Simulation summary

Formula	Symmetry	System	Functional	Remark	Result	lab value
Nb$_{7}$Hf$_{2}$C$_{6}$	P1	-	PET-OMAD-S (machine-learned potential)	-	enthalpy of formation -0.67 eV per atom	-
ordered Hg$_{0.25}$Zn$_{0.75}$S$_{0.75}$Te$_{0.25}$	R3m	in the unit cell of PbZn$_{3}$S$_{3}$Te	DFT-LDA	-	calculated energy gap 0.00 eV	-
CO2-III	Cmce	+1.5% biaxial strain in the (010) plane	rVV10	-	E$_{strain}$ 0.331 meV atom⁻¹; avg. in-plane stress (+ = tension) 0.249 GPa	-
GaNbF$_{3}$	Pm-3m	-	vdW-DF3-opt1	-	calculated energy gap 0.00 eV	-
zinc blende InN	-	under 5 GPa	rSCAN	-	volume 15.0 A^3/atom	InN (P63mc) at ambient pressure: volume = 15.39 Å³/atom (diffraction)
GeSiO4	P-421m	+0.8% biaxial strain in the (001) plane	r2SCAN meta-GGA	-	calculated lowest direct band-gap energy E$_{dir}$ 3.791 eV	-
ScSi2	Fm-3m	-	PET-OMat-S (machine-learned potential)	-	volume 20.3 A^3/atom	ScSi2 (P6/mmm): volume = 14.97 Å³/atom (diffraction)
Sn$_{3}$Co$_{2}$	R-3c	-	r2SCAN meta-GGA	-	density of states N(E) averaged over approximately E$_{F}$ ± 0.2 eV 0.829 states/eV per atom; relative energy vs. the P63/mmc polymorph 39.33 meV atom⁻¹	-
ordered Ba$_{0.5}$Ca$_{0.5}$Al$_{2}$Se$_{2}$Te$_{2}$	C222	uniaxial strain ∥ [010]: +0.75%	r2SCAN meta-GGA	-	conduction-band effective mass 0.45 m0	-
Co$_{5}$Hf$_{4}$Y	P4/mmm	-	r2SCAN meta-GGA	doubtful: two programs disagree under PBEsol	refractive index at 589 nm 3.220; 589 nm extinction coefficient 2.567; refractive index at 193 nm 1.513; 193 nm extinction coefficient 2.687	-
Zr3Pt3Al2Ga	Amm2	-	MN15-L	-	reflectance at 589 nm 58.45 %; refractive index at 589 nm 3.720; 589 nm extinction coefficient 3.679; refractive index at 193 nm 1.641; 193 nm extinction coefficient 2.118	-
ordered Hf$_{0.5}$Ti$_{0.5}$Ir$_{2}$Zn	I-4m2	-	r2SCAN meta-GGA	-	calculated energy gap 0.00 eV	-
HgAsSb	P3m1	biaxially strained by -1% in the (0001) plane	HSE06 hybrid DFT	doubtful	E$_{strain}$ 1.777 meV atom⁻¹	-
CmPd3	Pm-3m	+3% uniaxial strain along [110]	rVV10	-	density of states N(E) averaged over approximately E$_{F}$ ± 0.4 eV 0.529 states/eV per atom; largest atomic spin magnetic moment 6.629 μB	-
β-ZrSi	Cmcm	uniaxial strain ∥ [001]: -3%	PET-OMat-S (machine-learned potential)	-	volume 17.5 A^3/atom	unstrained ZrSi (Cmcm): volume = 17.49 Å³/atom (diffraction)
Y$_{2}$Sr$_{2}$O$_{2}$S$_{3}$	C2/m	-	r2SCAN meta-GGA	-	calculated energy gap 2.70 eV	-